Calculated properties

monoclinic MnHg$_5$Se$_2$Te$_4$ in Cm / MACE-MPA-0 (machine-learned potential) / B$_0$: 37 GPa
rhombohedral HgMgSeTe in R3m / GGA-PBE / volume: 31.9 A^3/atom
trigonal GaCuO$_2$ in P3m1, +1% biaxial strain parallel to (0001), zero out-of-plane strain / LDA / magnetization M: 0.00 μB/atom
tetragonal KCsGe$_2$Cl$_6$ in P4/mmm / GGA-PBEsol / ρ: 3.158 g/cm3 / nearest-neighbor distance averaged over all atoms: 2.797 Å / a-axis lattice constant: 5.176 Å / lattice parameter c: 10.40 Å / ⟨d$_{NN}$⟩ (K site, 12-fold coordination): 3.629 Å
hexagonal Pt$_5$La in P6/mmm / GGA-PBEsol / ρ: 16.85 g/cm3 / nearest-neighbor distance averaged over all atoms: 2.755 Å / a-axis lattice constant: 5.380 Å / lattice parameter c: 4.379 Å / ⟨d$_{NN}$⟩ (La site, 18-fold coordination): 3.348 Å [measured: a = 5.39, c = 4.38 Å (quoted from Pearson's handbooks)]
tetragonal HfSi$_5$N$_8$ in I$\bar{4}$ / PET-MAD-S 1.6 (machine-learned potential) / shear modulus (VRH average): 92.67 GPa / Hill Young's modulus E$_H$: 246.2 GPa / stiffness matrix element C11: 309.7 GPa / stiffness matrix element C12: 247.0 GPa / stiffness matrix element C13: 189.7 GPa / stiffness matrix element C33: 294.9 GPa
hexagonal ZrCo$_6$SiGe$_5$ in P6mm, +3% (0001) biaxial strain / GGA-PBEsol (remark: doubtful: the average over energy may be far from the value at the Fermi level itself, and can even change the other way) / density of states within about 0.4 eV of the Fermi energy: 0.738 states/eV per atom
hexagonal B$_2$NP in P$\bar{6}$m2 / rev-vdW-DF2 (remark: without LO-TO splitting) / top zone-centre optical mode: 1334 cm-1